Mn(N2H5)2(SO4)2 (P-1): theory against experiment

Curie-Weiss temperature
- calculated, r2SCAN+U+rVV10: -8.5 K
- expt.: -5.5 K (powder, magnetic susceptibility)

Néel temperature
- calculated, r2SCAN+U+rVV10: 2.2 K
- expt.: 2.09 K (powder, heat capacity)

Volume
- calculated, r2SCAN+U+rVV10: 8.7 Å³/atom
- expt.: 8.91 Å³/atom (120 K, diffraction)